First-principles data

[PBE+D3(BJ)] Mg3CdZn2O6 [P3m1], -0.5% uniaxial strain along [11-20]: computed minimum direct band gap = 0.615 eV
[HSE] Zr2VWTe8, sheet (remark: not the ground state): computed E_gap = 0.00 eV
[HSE] hafnium zirconium titanium selenide HfZrTi₂Se₈ [#6] (remark: doubtful: the step to a band edge, which was taken from another method's bands, may not hold here): computed E_gap = 1.11 eV
[GFN1-xTB (tight binding)] 6H-SiC [#186], ε_biax = +2% in the (0001) plane: average volume per atom = 11.7 Å3/atom [lab value: unstrained SiC (6-layer polytype, P63mc): volume 10.36 Å³/atom (diffraction)]
[GGA-PBE] cesium tin chloride CsSn₂Cl₅ [#140], ε_biax = +2% in the (001) plane: lattice strain perpendicular to the (001) planes = -1.403 %
[PW91] GeSiS₂Se₂ [#5], +1% strain applied along the [001] axis: conduction-band effective mass = 0.52 m0
[GGA-PBE] In2GaAlS6 [Cm]: conduction-band effective mass = 0.17 m0
[r²SCAN] TiVGe₂Si₂ [#5]: shortest bond length from Si to its first coordination sphere = 2.510 Å, longest Si–neighbour distance in the first coordination sphere = 3.255 Å
[GGA-PBE] SnGeSi₂O₈ [#1], +1.6% strain applied along the [001] axis: longest Sn–neighbour distance in the first coordination sphere = 1.964 Å, average lateral strain = -0.374 %
[GGA-PBE] zirconium niobium tungsten nitride ZrNbW₂N₄ [#25], ε_biax = -1.5% in the (001) plane: density of electronic states g(E) within roughly 0.2 eV on either side of the Fermi level = 0.263 states/eV per atom
[GGA-PBEsol] GaAlPN [#25] (remark: doubtful): density of electronic states g(E) within roughly 0.2 eV on either side of the Fermi level = 0.049 states/eV per atom
[PBE+D3(BJ)] WNbSe4 [P-6m2]: average volume per atom = 20.5 Å3/atom